PBEsol run on CoCuAl(110) surface [F4̄3m, #216], 5.9 Å film (remark: doubtful) finished: total magnetic moment per atom = 0.3 μB per atom
LDA run on Fe₃NiB₂(110) surface [Fmm2, #42], 7.2 Å film finished: total magnetic moment per atom = 1.0 μB per atom
BLYP run on B20 MnSi finished: total magnetic moment per atom = 0.5 μB per atom; vs lab value: saturation moment per atom 0.2 μB (below Curie temperature)
PBEsol run on Heusler MnRh₂Ge [Fm3̄m, #225] finished: total magnetic moment per atom = 1.2 μB per atom; vs lab value: saturation moment per atom 1.155 μB (saturation magnetisation)
PBE run on MnFe2Co2 [C2/m] finished: total magnetic moment per atom = 2.3 μB per atom
r2SCAN run on CoFe(001) surface [P2/c, #13], 5.7 Å film finished: total magnetic moment per atom = 2.4 μB per atom
LDA run on B20 MnGe(001) surface, 4.7 Å film finished: total magnetic moment per atom = 1.1 μB per atom
PBE run on bcc Fe(001) surface, 9.9 Å film finished: total magnetic moment per atom = 2.5 μB per atom
PBE run on TaN, slab cut parallel to the (112̄0) plane, about 7 Å thick, with V for the outermost Ta finished: total magnetic moment per atom = 0.3 μB per atom
MS2 run on orthorhombic MnP [Pnma], (001) surface, 5.8 Å film finished: total magnetic moment per atom = 1.2 μB per atom
PBEsol run on CoNiB(010) surface [Ima2, #46], 9.8 Å film finished: total magnetic moment per atom = 0.2 μB per atom
optB86b-vdW run on Mo₂Fe, slab cut parallel to the (001) plane, about 13 Å thick ({110} on the underlying cubic axes), with Re for the outermost Mo finished: total magnetic moment per atom = 0.7 μB per atom
PBE run on SrCo₂As₂(101) surface [I4/mmm, #139], 11.3 Å film finished: total magnetic moment per atom = 0.0 μB per atom
PBEsol run on NbMn [Cmmm] finished: total magnetic moment per atom = 0.3 μB per atom
PBE run on Sr2FePtO6 [P4/mmm] finished: total magnetic moment per atom = 0.5 μB per atom
PBE run on MgCu2O3 [Pmmn], (100) surface, 8.1 Å film finished: total magnetic moment per atom = 0.0 μB per atom
LDA run on Co2C [Pnnm], (100) surface, 10.8 Å film finished: total magnetic moment per atom = 0.2 μB per atom
r2SCAN run on ZrTiCoSi2 [I-4m2], (100) surface, 7.6 Å film finished: total magnetic moment per atom = 0.2 μB per atom
PBEsol run on MnVO₄(100) surface [Cmmm, #65], 9.4 Å film finished: total magnetic moment per atom = 0.6 μB per atom
PBE run on MoNiSi [F-43m], (110) surface, 5.9 Å film finished: total magnetic moment per atom = 0.2 μB per atom
LDA run on MnPSe₃ [C2/m, #12], two-dimensional crystal, 2 layers finished: total magnetic moment per atom = 0.9 μB per atom
r2SCAN run on MnFeCo₂ [P4/mmm, #123] finished: total magnetic moment per atom = 2.3 μB per atom
PBEsol run on TiCrO₄(100) surface [Pmn2₁, #31], 7.3 Å film finished: total magnetic moment per atom = 0.3 μB per atom
PBE run on FeCoNi₂B₂(110) surface [Fmm2, #42], 5.4 Å film finished: total magnetic moment per atom = 0.7 μB per atom